Simulation summary

Crystal & Symmetry & System & experimental value & Method & Remark & Result \\
\hline
NbHfC$_{2}$ & P4/mmm & neutral Hf$_{Nb}$ center, relative to the pure elements, supercell of 32 atoms & - & MACE-MPA-0 (machine-learned potential) & - & E$_{form}$ -0.9 eV \\
MoSn2S6 & C2/m & - & - & vdW-DF & - & mean density of states in a window of roughly ±0.2 eV centred on E$_{F}$ 0.455 states/eV per atom; spin polarisation of the electronic states near the Fermi level 40.40 %; largest single-site spin moment (m$_{max}$) 0.647 Bohr magnetons \\
ilmenite-type zinc tin trioxide (0001) & R$\bar{3}$ & 14.0-Å-thick slab & - & GGA-PBEsol & - & electron affinity χ 5.1 eV \\
Pb$_{3}$SeTe$_{2}$ (10$\bar{1}$0) & P$\bar{3}$m1 & 7.8-Å-thick slab & - & GGA-PBEsol & - & electron affinity χ 4.1 eV \\
WNb$_{2}$CN$_{2}$ & P3m1 & S$_{N}$ center (next to 6 Nb), sublattice concentration 1/8 & - & GGA-PBEsol & - & a-axis length 2.955 Å; c-axis length 8.670 Å; mean distance between the dopant and its 6 nearest neighbours 2.330 Å; relative change in volume per atom 3.488 % \\
ferroelectric orthorhombic hafnium(IV) oxide & - & - & HfO2 (P21/c): volume = 11.53 Å³/atom (diffraction) & PET-MAD-S 1.6 (machine-learned potential) & - & mean atomic volume 11 A^3/atom \\
ordered CdAs$_{0.5}$P$_{1.5}$ & C2 & neutral Cd$_{i}$ center, supercell of 24 atoms & - & mBJ & - & computed largest energy gap near the Fermi level 0.606 eV; computed highest occupied to lowest unoccupied eigenvalue gap 0.000 eV \\
cobalt monoboride (001) & Pnma & 5.8-Å-thick slab & - & DFT-LDA & - & avg. NN distance r$_{NN}$ 1.870 Å; z$_{max}$ − z$_{min}$ of the slab's atomic positions 4.528 Å; minimum atomic pair distance r$_{min}$ 1.713 Å \\
diantimony trisulfide & Pnma & - & volume = 24.37 Å³/atom (diffraction) & PBE+D3 & - & mean atomic volume 25 A^3/atom \\
face-centered cubic gold (111) & - & 11.7-Å-thick slab & Au (Fm-3m): mean surface energy = 1.4 J/m² (solid-vapor) & rSCAN & doubtful: it includes the strain energy of another functional's geometry & surface formation energy 0.8 J/m^2 \\
germanium(II) telluride & - & (10$\bar{1}$0)-oriented film, ~7 Å thick, outermost Te replaced by S & - & HSEsol & doubtful: the step to a band edge, which was taken from another method's bands, may not hold here & computed E$_{g}$ 0.0 eV \\
tetragonal lithium indate (110) & - & 4.6-Å-thick slab & - & rVV10 & - & electron affinity χ 4.2 eV \\
CdPbSTe (11$\bar{2}$0) & R3m & 6.4-Å-thick slab & - & GGA-PBEsol & - & electron affinity χ 3.3 eV \\
MoNbS$_{4}$ & - & Bi$_{Mo}$ center in a sheet, with 25% bismuth and -1% equibiaxial strain in the sheet plane & - & revPBE & - & E$_{vac}$ − E$_{F}$ 5.8 eV \\
Mo2SeS2Te & - & sheet & - & WC & doubtful: it includes the strain energy of another functional's geometry & E$_{mix}$ (reference: Mo$_{2}$S$_{3}$Te and Mo$_{2}$Se$_{3}$Te sheets of the same type) -4.315 meV per atom \\
Ru$_{2}$YSi$_{2}$ & I4/mmm & neutral V$_{Ru}$ center, supercell of 25 atoms & - & r2SCAN meta-GGA & - & mean density of states in a window of roughly ±0.4 eV centred on E$_{F}$ 0.504 states/eV per atom \\
CdMg$_{2}$O$_{3}$ (010) & Immm & 4.4-Å-thick slab & - & rVV10 & - & electron affinity χ 3.6 eV \\
zinc-blende BP & F-43m & neutral B vacancy, 54-atom cell & - & SCAN & doubtful & total magnetic moment per cell 0.185 Bohr magnetons; largest single-site spin moment (m$_{max}$) 0.020 Bohr magnetons \\
Hf$_{3}$Si$_{3}$N$_{8}$ & R3 & neutral V$_{N}$ center (next to 3 Si), relative to the pure elements, supercell of 28 atoms & - & WC & doubtful: it includes the strain energy of another functional's geometry & E$_{form}$ 4.5 eV \\
Pb$_{5}$Sb & R32 & neutral V$_{Pb}$ center (next to 10 Pb and 2 Sb), supercell of 24 atoms & - & optB88-vdW & - & mean density of states in a window of roughly ±0.4 eV centred on E$_{F}$ 0.542 states/eV per atom \\
RuHfSr$_{2}$O$_{6}$ & I4/m & Cl$_{O}$ center (6-fold site), Cl doping level: 16.7% & - & GGA-PBEsol & - & total magnetic moment per cell 0.847 Bohr magnetons; largest single-site spin moment (m$_{max}$) 0.612 Bohr magnetons \\
ordered In$_{0.5}$Ga$_{0.5}$S & P6$_{3}$mc & - & - & PBE+D3(BJ) & - & mean atomic volume 24 A^3/atom \\
Mg$_{2}$GeHfO$_{6}$ & R3 & - & - & HSE06 hybrid DFT & - & computed largest energy gap near the Fermi level 5.887 eV; computed highest occupied to lowest unoccupied eigenvalue gap 5.887 eV \\
CaV2O6 & C2/m & (110) surface, 13.8 Å film & - & r2SCAN meta-GGA & - & ionization energy 7.6 eV \\
Na4Ta3NbO12 & Im-3m & - & - & DFT-LDA & doubtful & electron band mass 0.38 m_0 \\
MoTi$_{4}$N$_{5}$ & C2/m & S$_{N}$ center (next to 2 Mo and 4 Ti), sublattice concentration 1/15 & - & DFT-LDA & doubtful: it includes the strain energy of another functional's geometry & ΔE$_{sub}$ 2.8 eV \\
B$_{3}$P$_{2}$As & Imm2 & Te$_{As}$ center, sublattice concentration 1/5 & - & r2SCAN meta-GGA & - & computed largest energy gap near the Fermi level 1.211 eV; computed highest occupied to lowest unoccupied eigenvalue gap 0.000 eV \\
CuPt-type In$_{0.5}$Al$_{0.5}$P (11$\bar{2}$0) & - & 4.0-Å-thick slab & - & GGA-PBEsol & - & surface formation energy 0.7 J/m^2 \\
cobaltous chloride & - & neutral V$_{Cl}$ center in a sheet, 36-atom supercell, Cl-rich conditions & - & PW91 & doubtful: it includes the strain energy of another functional's geometry & E$_{form}$ 2.1 eV \\
Sn$_{5}$MgO$_{6}$ & Pmm2 & freestanding sheet, number of layers: 2 & - & r2SCAN+rVV10 & doubtful & ionization energy 4.8 eV \\
Al3InSb2As2 & Cmm2 & - & - & r2SCAN meta-GGA & - & mean atomic volume 27 A^3/atom \\
InTl & R$\bar{3}$m & Mg$_{In}$ center, sublattice concentration 1/16 & - & PET-OMAD-S (machine-learned potential) & - & ΔE$_{sub}$ -0.1 eV \\